DFT results

crystal  space group  measured  theory  remark  volume [Å³ per atom]
Ga₃InP₃Sb  Pm  -  GAM  -  24.8
In₂SrO₄  P2₁/m  In2SrO4 (Pnma): volume = 13.10 Å³/atom (diffraction)  r²SCAN  -  14.8
NiFeZr₆  Fmmm  -  PET-OMat-S (machine-learned potential)  -  19.6
Hf2TaSe3Te3  Cm  -  r²SCAN+D3(BJ)  -  27.1
NiAu2Zn3  P4/mmm  -  PBEsol  -  14.0
InAl₃PSb₃  Pm  -  r²SCAN  -  28.4
KMnCl3  P4/mbm  -  PET-OMat-S (machine-learned potential)  not the ground state  25.4
In₂ZnSe₂S₂  Cmm2  -  r²SCAN  -  25.6
PdSrTe  I4₁md  -  HSE06  -  27.2
PtNiSn2  P4mm  -  PET-OMat-S (machine-learned potential)  -  18.6
Ti₂ScLiO₆  Pmc2₁  -  SevenNet-l3i5 (machine-learned potential)  -  10.4
Bi₂Sr₂KRb  P4mm  -  r²SCAN  -  47.2
BiInRh  F4̄3m  -  PBEsol  -  22.4
CuPt₅  C2/m  -  MEAM (force field)  -  14.6
Ga₃NiIr₂Ti₃  P6̄2m  -  MACE-MPA-0 (machine-learned potential)  -  14.7
Zn₄Ni₅Ir  P4/mmm  -  PET-OMat-S (machine-learned potential)  -  12.2
Lu₂Y₆O  Fm3̄m  -  MS1  -  28.0
Co3Ga2Al2  R-3m  -  PBEsol  -  12.8
In₄SbAs₃Sn₄S₄  R3m  -  r²SCAN  -  28.3
NiRuSi  Pnma  -  MACE-MPA-0 (machine-learned potential)  -  11.9
InAt3  C2/m  -  HSE06+D3  -  44.2
Pd₄RhCa₅  P4/mmm  -  r²SCAN  -  21.0
Y2Pd5Ge2  P4/mmm  -  PBEsol  -  17.3
Bi₂CuY  P4/nmm  -  r²SCAN  -  24.7
Ta₂AlLaO₈  P2  -  SevenNet-l3i5+D3(BJ) (machine-learned potential)  -  12.2
Al₄NiCu₃  P4/mmm  -  PBEsol  -  12.5
Cu5AlZnGa  Fmm2  -  PET-OMAD-S (machine-learned potential)  -  12.3
Ge₃Si₃N₈  Cc  -  r²SCAN  -  11.4
InNbTi₂  Fm3̄m  -  r²SCAN  -  17.9
Al₂CuNi  Fm3̄m  -  r²SCAN  -  12.3
Th₄N₂Bi₂SO  C222  -  LAK  -  24.5
Ga₄AgCa  C2/m  -  r²SCAN+D3(BJ)-ATM  -  19.4